Computed values

* PbTe in P63/mmc, +2.4% biaxial strain in the (11-20) plane, other dimensions held: r²SCAN (remark: without LO-TO splitting) highest zone-center phonon 100 cm⁻¹; vs expt.: unstrained PbTe (Fm-3m): highest zone-centre phonon = 31.7 cm⁻¹ (a transverse optical mode, at 300 K)
* Si in Ia-3, +3% uniaxial strain along [001], other dimensions held: MACE-MPA-0 (machine-learned potential) (remark: without LO-TO splitting) highest zone-center phonon 324 cm⁻¹; vs expt.: unstrained Si (diamond cubic, Fd-3m): highest zone-centre phonon = 520 cm⁻¹ (single crystal, micro-Raman)